DFT results

compound; symmetry; system; functional; remark; result; measured
Ti3Ga4; I4/mmm; -; DFT (r2SCAN); -; "G-modulus 70 GPa; tensile modulus 176 GPa"; -
Cd3Mo(H2PO3)8·4H2O; P1; -; r²SCAN+rVV10; -; formation energy from the elements -1.43 eV atom⁻¹; -
Heusler TiCo2Ge(110) surface; -; -; RPBE; -; "energy of hydrogen adsorption with the revised Perdew–Burke–Ernzerhof (RPBE) functional -0.67 eV; energy of sulfur adsorption with the revised Perdew–Burke–Ernzerhof (RPBE) functional -2.576 eV; RPBE adsorption energy of H relative to that of S 1.91 eV"; -
FeMnB3(010) surface; Cmcm; -; RPBE; on (010), next to B and Fe; RPBE energy of N2 fragments coadsorbed on neighboring sites 0.38 eV; -
L21 GaVRu2; -; -; DFT (PBEsol); -; volume 13.2 Å^3/atom; -
CaGeO3; I4_1/a; -; DFT (r2SCAN); -; volume 12.1 Å^3/atom; CaGeO3 (Pnma): volume = 10.32 Å³/atom (diffraction)
Ca2Pd3; Immm; (001) surface; DFT (r2SCAN); -; vacuum work function 2.13 eV; -
CdPt3; Pm-3m; -; DFT (r2SCAN); -; bulk modulus B 211 GPa; -
inverse spinel Fe2NiO4; P4_122; pair: Fe Ni; PET-OMATPES, in a cluster expansion on structures that the potential relaxed and DFT didn't; -; ordering energy from an MLIP-based cluster expansion 38 meV atom⁻¹; -
HfGe; Pnma; neutral v_{Hf}; DFT (r2SCAN); -; "formation energy of a vacancy of the most electropositive element 2.62 eV; change in net magnetic moment per vacancy 0.00 μ_B"; -
Rh14Ca5B10; Fmmm; -; DFT (r2SCAN); -; formation energy from the elements -0.70 eV atom⁻¹; -
antiperovskite SnSr3O; Pm-3m; -; r²SCAN+rVV10; -; calculated bandgap 0.00 eV; -
Ti7CrS24; Cm; -; r²SCAN+rVV10; the magnetic order is undecided; "maximum local magnetic moment 2.27 μ_B; saturation magnetisation μ_0M_s 0.04 T; magnetic energy difference ΔE = E_other − EFM (lowest-energy other order) -2 meV per magnetic atom"; -
MnZrSi2(100) surface; Immm; -; DFT (r2SCAN); -; surface energy σ 1.82 J/m²; -
NiZr6Sb2; P-62m; -; r²SCAN, quasi-harmonic to first order; -; "average linear CTE at 300 K (r2SCAN) 8.1 ppm/°C; average linear thermal expansion coefficient from 300 to 1000 K calculated with r2SCAN 8.5 ppm/°C; average Grüneisen parameter at 300 K (r2SCAN) 1.54; r2SCAN thermal pressure coefficient at 300 K 2.90 MPa/K"; -
Ta2Cu; I4/mcm; (321) surface; DFT (r2SCAN); -; surface energy σ 2.72 J/m²; -
Al3La9N2(0001) surface; P-3m1; -; the study of a molecule's splitting in DFT (r²SCAN, on a path from the gas that only a learned potential relaxed); on (0001); kinetic barrier to dissociative adsorption of H2 gas with the r2SCAN meta-GGA 0 eV; -
VFe2Se4; C2/m; -; DFT (r2SCAN); -; net magnetization 0.00 Bohr magnetons per atom; -
NiIn36Te17Se18; P3m1; -; hybrid DFT (HSE06); -; calculated bandgap 0.86 eV; -
Bi16Mg7PdO48; Fmmm; -; r²SCANh; -; "density ρ 7.98 g/cm³; energy above the convex hull of competing phases 42 meV atom⁻¹"; -
Fe2GdGeC(010) surface; Cmcm; -; DFT (r2SCAN); -; vacuum work function 4.53 eV; -
Sn3Ba9O2; P-3m1; -; DFT (r2SCAN); -; formation energy from the elements -1.26 eV atom⁻¹; -
Al4GeS4; F-43m; -; DFT (r2SCAN); -; volume 27.8 Å^3/atom; -
NbNiGe; Pnma; -; r²SCAN, with faces that a learned potential relaxed and DFT didn't; -; 5 nm particle formation energy from slabs optimized with a machine learning potential rather than DFT -0.259 eV atom⁻¹; -